Computed values

Measurements on GaP0.6As0.4 (alloy, F-43m) find a smallest direct gap of 2.16 eV (polycrystal, 1e+17 carriers per cm³, 300 K, electroreflectance). At the M05-2X level, Ga5P3As2 (C2, No. 5) (+2.25% shear, axes [010] and [001]) shows a calculated smallest direct gap of 4.471 eV. According to BEEF-vdW, CaMn2O3 (Cmmm, No. 65) (lattice parameters set to CaCu2O3 values) has a net magnetization of 1.1 μ_B/atom. At the MVS level, Cr3Fe (Cmcm, No. 63) (remark: doubtful) shows a net magnetization of 0.4 μ_B/atom. At the SevenNet-l3i5+D3(BJ) (machine-learned potential) level, H5NCl2 (Imm2) shows a bulk modulus of 17 GPa. According to LDA, Cr3Co (Pm-3n, No. 223) (remark: doubtful) has an isotropic aggregate V_P of 7.547 km s⁻¹, a shear sound speed (polycrystalline) of 4.011 km s⁻¹ and a θ_D from the mean sound velocity of 607.8 K. When Si0.8C0.2 (alloy, amorphous) is measured, the band gap is 2.0 eV (film, plasma-deposited from SiH4 and C2H4). At the HSE06 level, CSi4 (Imm2, No. 44) shows a calculated energy band gap of 0.0 eV. Experiment gives unstrained C14H12O8S4 (P-1) a volume of 11.43 Å³/atom (100 K, diffraction). At the r2SCAN+D3(BJ) level, C14H12O8S4 (P-1, No. 2) (uniaxial strain ∥ [100]: +3.6%) shows a mean atomic volume of 11 Å^3/atom. According to PBEsol, Au2CoGeS4 (Pmn2_1, No. 31) (↑↓↑↓ spin stacking of (001) planes) has a net magnetization of 0.0 μ_B/atom. According to HSE06, Pb4CdS3Se2 (I4/mmm, No. 139) (uniaxial strain ∥ [001]: -1.2%) has a calculated smallest direct gap of 0.984 eV, a ΔE vs. the undeformed cell of 1.328 meV/atom and an axial stress under uniaxial loading (tensile positive) of -1.223 GPa. At the PET-OMAD-S+D3(BJ) (machine-learned potential) level, CBr4N2S3 (Pna2_1, No. 33) shows a mean atomic volume of 21 Å^3/atom. At the HSE06 level, KLiVF6 (P312) shows a net magnetization of 0.1 μ_B/atom. At the HSE06 level, Mg2HgSSe2 (Cmc21) (on the lattice of Cd2HgSSe2) shows a calculated energy band gap of 2.3 eV.